First-principles data

Calculations on orthorhombic InAlB2As4 [Pmm2, No. 25] with RPA@r²SCAN yield a ΔEf of -0.03 eV atom⁻¹.

Calculations on monoclinic BiInS3 [P2_1/m, No. 11] (under biaxial strain of +1.6% in the (010) plane, other dimensions fixed) with DFT-r2SCAN yield a calculated energy gap of 1.68 eV. In the lab, BiInS3 (Pnma) shows a band gap of 1.3 eV (film, 500 nm, optical absorption).

Calculations on tetragonal CrCu2ScN [P4/mmm, No. 123] with DFT-PBEsol (remark: doubtful: a reported test of magnetic order or of stability may not show what is said of it) yield a net magnetic moment μ of 0.20 μB per atom.

Calculations on Rb2SeCl4Br2 [I4/mmm] with PET-OMat-S+D3(BJ) (machine-learned potential) yield a Voigt–Reuss–Hill shear modulus of 8.04 GPa, a Young's modulus E in the Hill approximation of 20.27 GPa, an elastic stiffness coefficient c11 of 25.18 GPa, an elastic stiffness coefficient c12 of 6.63 GPa, an elastic stiffness coefficient c13 of 10.74 GPa and an elastic stiffness coefficient c33 of 20.54 GPa.

Calculations on triclinic LiSrCuClF5 [P1, No. 1] with DFT-HSE06 yield a ΔEf of -2.53 eV atom⁻¹.

With DFT-PBEsol, we obtain for rhombohedral MgSe [R3m, No. 160] a cell volume per atom of 26.2 Å³ per atom.

With DFT (LDA), we obtain for MgZn3O2S2 [Pmm2] a frequency of the highest optical mode at Γ in the computed cell of 590.4 cm⁻¹.

Calculations on tetragonal ZrVRu2 [P4/mmm, No. 123] with PET-OMat-S (machine-learned potential) (remark: without LO-TO splitting) yield a top zone-centre optical mode of 277 cm⁻¹.

Calculations on monoclinic InPS2Se2 [C2, No. 5] with DFT-PBEsol yield a cell volume per atom of 25.6 Å³ per atom.

Calculations on trigonal Ni2Ga2Pb [P-3m1, No. 164] with DFT-r2SCAN yield a density of states within about 0.2 eV of the Fermi energy of 0.260 states/eV per atom.

With DFT-HSE06, we obtain for monoclinic ScInW2N6 [Pm, No. 6] an a-axis length of 5.339 angstrom, a unit cell dimension b of 3.492 angstrom, a c of 7.942 angstrom, a mass per unit volume of 7.205 g/cm3, an average nearest-neighbor distance of 1.907 angstrom and a lattice angle β of the conventional cell of 107.8 degrees.

With DFT-r2SCAN, we obtain for tetragonal ScPd4CuGa2 [P4/mmm, No. 123] a cell volume per atom of 14.8 Å³ per atom.

Calculations on Na2HfI6 [R-3] with DFT-PBEsol (remark: doubtful) yield an effective mass of electrons of 1.49 m0.

Calculations on paramontroseite VO2 [Pnma] (+1.8% shear strain between [001] and [100]) with TPSS yield a net magnetic moment μ of 0.33 μB per atom.

With DFT-PBEsol, we obtain for tetragonal Sr2PtH4 [I4/mmm, No. 139] (biaxially strained by -1% in the (001) plane) a lowest zone-center optical phonon frequency (negative if imaginary) of 88.66 cm⁻¹.

With WC, we obtain for tetragonal ScZrSi2P2 [P4mm, No. 99] (constrained to the ScZrSi2As2 lattice) (remark: doubtful) a density of states within about 0.2 eV of the Fermi energy of 0.515 states/eV per atom.